Simulation summary

With mTASK, we obtain for a (001) slab of cubic MgGa₁₂ (space group Im3̄, #204) (3.9 Å film) (remark: doubtful) an electronic DOS in a window of about ±0.2 eV centered on the Fermi energy of 0.395 states/eV per atom.
Calculations on a (010) slab of orthorhombic lithium aluminum selenide (space group Pna2₁, #33) (12.4 Å film) with HSEsol yield a calculated energy band gap of 3.9 eV. As measured, bulk LiAlSe2 (Pna21) has a band gap of 3.6 eV (powder, optical band gap).
With r2SCAN+rVV10, we obtain for Ba substituting for La in La2Ni2Au (space group Cmmm) (8.33% Ba) an electronic DOS in a window of about ±0.4 eV centered on the Fermi energy of 0.726 states/eV per atom.
With r2SCAN meta-GGA, we obtain for monoclinic Zr₈Sn₃SiGe₄ (space group Cm, #8) an electronic DOS in a window of about ±0.4 eV centered on the Fermi energy of 0.341 states/eV per atom and a mixing energy relative to Zr₂SiGe and Zr₂SnGe in the Pmc21 structure of 3.168 meV/atom.
With r2SCAN+rVV10, we obtain for monoclinic BaHfP₂ (space group C2/m, #12) a cell volume per atom of 24 Å³ per atom.
With DFT-LDA, we obtain for a neutral gallium-on-antimony antisite (Ga_Sb) in tetragonal Ga₂AlPSb₂ (space group I4̄m2, #119) (30-atom cell) a total magnetic moment per cell of 0.000 μ_B and a highest spin moment of any atom of 0.000 μ_B.
Calculations on tetragonal Ba₂MgF₆ (space group I4/mmm, #139) with r2SCAN+SOC yield a calculated minimum direct band gap of 7.701 eV.
With vdW-DF3-opt1, we obtain for Cu2Al (space group I41/amd) an electronic DOS in a window of about ±0.4 eV centered on the Fermi energy of 0.242 states/eV per atom.
Calculations on a (101̄0) slab of hexagonal UPt₃ (space group P6₃/mmc, #194) (9.8 Å film) with DFT-LDA yield a work function of 4.2 eV.
With HSE06 hybrid DFT, we obtain for a (101) slab of tetragonal PtPd₂Al (space group I4/mcm, #140) (11.1 Å film) (remark: doubtful: it includes the strain energy of another functional's geometry) a surface energy per unit area of 1.5 J/m^2.
With r2SCAN meta-GGA, we obtain for a (112̄0) slab of rhombohedral Mg₂Cd₃S₄Se (space group R3m, #160) (6.2 Å film) a CBM depth below vacuum of 3.6 eV.
Calculations on a (001) slab of monoclinic Ag₄Cu₃ (space group C2/m, #12) (22.6 Å film) with r2SCAN meta-GGA yield an electronic DOS in a window of about ±0.2 eV centered on the Fermi energy of 0.291 states/eV per atom.
Calculations on Br substituting for Se (site 3 of 4) in MgPb2Se3 (space group P-3m1) (1 in 18) with r2SCAN+rVV10 yield a substitution energy of 0.0 eV.
Calculations on a (110) slab of monoclinic MgCd₂Se₃ (space group C2/m, #12) (11.2 Å film) with HISS+SOC yield a calculated energy band gap of 2.0 eV.
With DFT-LDA, we obtain for monoclinic titanium trichloride (space group C2/c, #15) (remark: doubtful: the smearing may have much effect on the result) a net magnetization of 0.2 Bohr magnetons per atom.
Calculations on a neutral Ni-on-W antisite in WRu2Ni (space group P4/mmm) (32-atom cell) with r2SCAN+rVV10 yield an electronic DOS in a window of about ±0.4 eV centered on the Fermi energy of 0.776 states/eV per atom.